DFT results

## Co$_3$Mn$_2$Si in #194
r2SCAN results
enthalpy of formation: -0.29 eV/atom

## cubic LaAlO3 in Pm-3m, +1% biaxial strain in the (001) plane
HSE06@PBE results
calculated E$_g$^dir: 5.186 eV
measured: unstrained LaAlO3 (R-3c): band gap 5.6 eV (single crystal, optical measurement)

## C$_8$H$_{10}$ClN$_3$O in #2, 1 GPa
PET-OMAD-S+D3(BJ) (machine-learned potential) results
remark: doubtful: it relaxed to a cell whose proportions differ from the given one's by over 8%
lowest Γ-point phonon frequency excluding acoustic modes (imaginary reported as negative): 52.29 cm^-1

## PtRhFe in #107, [001], [100] shear strain component = +3.6%
WC results
remark: not the ground state
magnetic moment per atom: 0.97 μB per atom

## NiRu$_3$Hf$_8$ in #123
r2SCAN results
DOS near E$_F$ (about ±0.4 eV): 0.910 states/eV per atom
isotropic shear modulus μ (Hill approximation): 70.62 GPa
Hill Young's modulus E$_H$: 183.3 GPa
single-crystal elastic constant C11: 287.5 GPa
single-crystal elastic constant C12: 81.24 GPa
single-crystal elastic constant C13: 101.8 GPa

## NiAs-type BeSe, 8 GPa
HSE06 results
cell parameter a: 3.412 Å
unit cell dimension c: 5.389 Å
theoretical density: 5.379 g/cm^3
mean NN distance: 2.386 Å
d$_{min}$(Se–first shell): 2.386 Å
maximum distance from Se to its first-shell neighbors: 2.386 Å
measured: BeSe (sphalerite, F-43m) at ambient pressure: density 4.315 g/cm³

## Cu$_3$Fe$_5$ in #166
EAM (force field) results
isotropic shear modulus μ (Hill approximation): 33.11 GPa
Hill Young's modulus E$_H$: 91.32 GPa
single-crystal elastic constant C11: 207.6 GPa
single-crystal elastic constant C12: 95.39 GPa
single-crystal elastic constant C13: 73.63 GPa
single-crystal elastic constant C33: 233.5 GPa

## Nb$_3$CaBa$_2$O$_9$ in #164
MACE-MPA-0 (machine-learned potential) results
V/N: 13.9 Å³/atom

## Ga$_2$MgSiAs$_4$ in #39
r2SCAN results
enthalpy of formation: -0.40 eV/atom

## SrAcFeO4 in I4mm, spins up-up-down
r2SCAN results
remark: doubtful
ΔE vs. the FM-start solution: -115.8 meV per Fe atom

## Mg6MnAs2 in P-62c
PBEsol results
remark: not the ground state
enthalpy of formation: -0.09 eV/atom

## Ni$_2$TiHfSi$_2$ in #38, +1.5% equibiaxial strain in (001)
optB86b-vdW results
DOS near E$_F$ (about ±0.2 eV): 0.617 states/eV per atom